First-principles data

Calculations on PbCuPt2O6 [Cmmm] (on the lattice of PbPdPt2O6) with mTASK (remark: doubtful: the average over energy may be far from the value at the Fermi level itself, and can even change the other way) yield a density of states within about 0.2 eV of the Fermi level of 0.577 states/eV per atom.
Calculations on rhombohedral Y3ScO6 [R-3, rhombohedral] (+1.5% biaxial strain in the (10-10) plane) with DD-r2SCANH yield a calculated band gap of 7.01 eV.
With DD-r2SCANH, we obtain for C3H6Te [P21/c] a calculated band gap of 2.25 eV.
Calculations on cubic TaMo [Pm-3m, cubic] with HSE06 hybrid DFT yield a calculated band gap of 0.00 eV.
Calculations on hexagonal MgZnGe [P63/mmc, hexagonal] with DFT (PBEsol) yield a formation energy of -0.07 eV per atom.
With DFT-LDA, we obtain for cubic NaSrGeNbO6 [F-43m, cubic] a calculated smallest direct gap of 3.090 eV.
With PET-MAD-S 1.6 (machine-learned potential), we obtain for La2Rh2PdSi3 [Amm2] (remark: without LO-TO splitting) a highest zone-center phonon frequency of 337 cm⁻¹.
Calculations on cubic LiAlC4N4 [P-43m, cubic] with DFT (PBEsol) yield a static dielectric constant of 2.9.
Calculations on rhombohedral Ag3Co3Al [R3m, rhombohedral] (no spin) with r2SCAN meta-GGA yield a volume of 13.6 Å³ per atom.
Calculations on Sr2Pd4As3Bi [P-4m2] with r2SCAN meta-GGA yield a formation energy of -0.76 eV per atom.
Calculations on tetragonal Pb2SnNbO6 [P4/mmm, tetragonal] with r2SCAN meta-GGA yield a density of 8.796 g/cm³, a mean distance to the nearest neighbour of 2.193 Å, a lattice constant a of 4.093 Å, a lattice constant c of 8.137 Å and a mean distance from the Nb site to its 6 nearest neighbours of 2.025 Å.
With r2SCAN+SOC, we obtain for rhombohedral IrCoNi2Si8 [R-3m, rhombohedral] (at 6 GPa) a density of states within about 0.4 eV of the Fermi level of 0.172 states/eV per atom.
With HISS, we obtain for tetragonal Li10SiP2Se12 [P42mc, tetragonal] (+1% uniaxial strain along [100]) a calculated smallest direct gap of 2.981 eV.
Calculations on HfZrS6 [Pm] with HSE06+D3(BJ) yield a calculated band gap of 1.95 eV.
With SevenNet-l3i5 (machine-learned potential), we obtain for tetragonal TiCo5Al4 [P4/mmm, tetragonal] (+3% uniaxial strain along [110], other dimensions held) an energy relative to the unstrained cell of 8.899 meV/atom and a uniaxial stress, positive in tension of 7.721 GPa.
Calculations on trigonal BaSn2Te3 [P-3m1, trigonal] (P3m1 order with 33% unlike pairs) with vdW-DF3-opt1 (remark: doubtful: it includes the strain energy of another functional's geometry) yield an energy relative to the P-3m1 order with 33% unlike pairs of -1.790 meV/atom.
With GAM, we obtain for monoclinic Y4CoCuPd [P2/m, monoclinic] a formation energy of -0.03 eV per atom.
With r2SCAN meta-GGA, we obtain for Ni4InSn2Sb [Pmm2] a density of states within about 0.2 eV of the Fermi level of 0.499 states/eV per atom, a shear modulus (Hill average) of 44.71 GPa, a Young's modulus (Hill average) of 119.4 GPa, a Poisson's ratio (Hill average) of 0.335, a longitudinal speed of sound in a polycrystal of 4.457 km/s and a transverse speed of sound in a polycrystal of 2.220 km/s.
In experiments on unstrained MgGeO3 (phase not stated), the refractive index is 1.755 (at 589 nm, middle principal value). With HSE06 hybrid DFT, we obtain for post-perovskite MgGeO3 [Cmcm] (+1% biaxial strain in the (100) plane) an onset of strong absorption (10 per μm) of 5.933 eV, a reflectance at 589 nm of 8.912 %, a refractive index at 589 nm of 1.851, an extinction coefficient at 589 nm of 0.000, a refractive index at 193 nm of 2.080 and an extinction coefficient at 193 nm of 0.217.
Calculations on In2GaSb3 [C2/m] with PET-OMat-S (machine-learned potential) (remark: without LO-TO splitting) yield a highest zone-center phonon frequency of 139 cm⁻¹.
Calculations on tetragonal ordered Sn0.2Si0.8 [I41/amd, tetragonal] with DFT (PBEsol) yield a bulk modulus of 79 GPa.
Calculations on rhombohedral LaClAt2 [R3m, rhombohedral] (+1% biaxial strain in the (0001) plane) with HSE06+D3 yield a mean electron effective mass of 0.72 electron masses.
With r2SCANh, we obtain for tetragonal NaCu2VS4 [P-42m, tetragonal] (+2.4% uniaxial strain along [110]) a calculated band gap of 1.79 eV.
Calculations on potarite (PdHg) [P4/mmm, tetragonal] (+4.5% shear strain between [100] and [001]) with r2SCAN meta-GGA yield a density of states within about 0.2 eV of the Fermi level of 0.259 states/eV per atom, a mean Fermi velocity of 10.24 10⁵ m/s, an energy relative to the unstrained cell of 6.816 meV/atom and a shear stress of 2.535 GPa.
Calculations on delafossite CuMnO2 [R-3m, rhombohedral] with vdW-DF-C09 yield a net magnetic moment of 1.00 μB per atom.
Calculations on monoclinic ScCuV2O7 [C2, monoclinic] with HSE06 hybrid DFT yield a calculated band gap of 2.23 eV.
With DFT (PBEsol), we obtain for orthorhombic ordered In0.6Al0.4P0.6Sb0.4 [Imm2, orthorhombic] a formation energy of -0.18 eV per atom.
Calculations on monoclinic Au2ClF3 [C2, monoclinic] (+5.4% shear strain between [001] and [010]) with HSE06+D3(BJ) yield a calculated smallest direct gap of 0.793 eV.
With GFN1-xTB (tight binding), we obtain for monoclinic GaB3NP3 [Pm, monoclinic] a volume of 12.7 Å³ per atom.
Experimentally, AgGaO2 (Pna21) has a volume of 13.59 Å³/atom (293 K, diffraction). Calculations on 2H-AgGaO2 with MACE-MPA-0 (machine-learned potential) yield a volume of 12.6 Å³ per atom.
With DFT-LDA, we obtain for HfAu4Zn [F-43m] (remark: doubtful: it includes the strain energy of another functional's geometry) a formation energy of -0.03 eV per atom.
With DFT (PBEsol), we obtain for monoclinic BaEu2Cu6Al3 [C2/m, monoclinic] (+1.2% biaxial strain in the (010) plane) a lattice constant a of 7.456 Å, a lattice constant b of 12.69 Å, a lattice constant c of 5.782 Å, a density of 6.082 g/cm³, a mean distance to the nearest neighbour of 2.594 Å and a shortest distance from Cu to its first shell of neighbours of 2.462 Å.